First-principles data

With PBEsol, we obtain for trigonal InCuAgPd3 in P3m1, trigonal (at the lattice parameters of Ni3AgCuIn) a ⟨dNN⟩ of 2.530 Å and a mean first-shell distance at the Pd site of 2.695 Å. With PBEsol, we obtain for L12 Ir3V an E_f of -0.49 eV per atom. With PET-OMat-S+D3(BJ) (machine-learned potential), we obtain for CdI2-type hafnium diselenide (+4.5% [11-20]/[0001] shear strain) (remark: without LO-TO splitting) a top zone-centre optical mode of 220 cm^-1. With PBE, we obtain for hieratite (potassium fluorosilicate) an ε∞ (isotropic average) of 1.910, a mean long-wavelength refractive index of 1.382 and an optical anisotropy Δn (ne − no) of 0.000. Experimentally, it has a refractive index of 1.339 (single crystal, at 589 nm, 298 K). Calculations on monoclinic HfSnAg2O4 in Cm, monoclinic with MACE-MPA-0 (machine-learned potential) (remark: doubtful: it includes the strain energy of another functional's geometry) yield an E_f of -1.63 eV per atom. With PBEsol, we obtain for hexagonal Fe6NbGe6 in P6/mmm, hexagonal a D(E) averaged from about 0.4 eV below to about 0.4 eV above EF of 0.919 states/eV per atom, an electron spin polarization in an energy window around EF of -25.08 % and a max. atomic spin moment ms of 1.909 Bohr magnetons. Experimentally, Fe6NbGe6 (P6/mmm) has an ordered moment of 2.05 μB (for Fe, 2 K, powder neutron diffraction). Calculations on hexagonal Cd4CuAs3 in P-6m2, hexagonal (at a pressure of 1 GPa) with PBEsol yield a length of lattice vector a of 4.702 Å, a unit cell dimension c of 8.687 Å, a theoretical density of 7.369 g/cc, a ⟨dNN⟩ of 2.720 Å, a minimum first-shell coordination distance d_min of As of 2.576 Å and a longest center-to-vertex distance in the As coordination polyhedron of 3.056 Å. With rVV10, we obtain for tetragonal SnCdO2 in P4/nmm, tetragonal (at a pressure of 2 GPa) a length of lattice vector a of 4.063 Å, a unit cell dimension c of 7.847 Å, a theoretical density of 6.746 g/cc, a ⟨dNN⟩ of 2.247 Å, a minimum first-shell coordination distance d_min of O of 2.229 Å and a longest center-to-vertex distance in the O coordination polyhedron of 2.303 Å. Calculations on cubic Ga4ZnMgN4F4 in F-43m, cubic with PBE yield an E_f of -1.01 eV per atom. Calculations on tetragonal AuCs2SbI6 in P4/mmm, tetragonal with revTPSS yield a calculated bandgap energy of 0.00 eV. Calculations on orthorhombic In6PNAs4 in Pmm2, orthorhombic with HSE06 (remark: doubtful: the step to a band edge, which was taken from another method's bands, may not hold here) yield a calculated bandgap energy of 0.00 eV. Calculations on rhombohedral Hg2SSe in R3m, rhombohedral with PET-OMAD-S (machine-learned potential) yield an elastic constant C44 of 11.72 GPa, a VRH Poisson's ratio of 0.379, a longitudinal sound velocity vl (polycrystalline) of 3.024 km s⁻¹, a transverse elastic wave velocity in the polycrystal of 1.333 km s⁻¹ and a ΘD (elastic) of 149.3 K.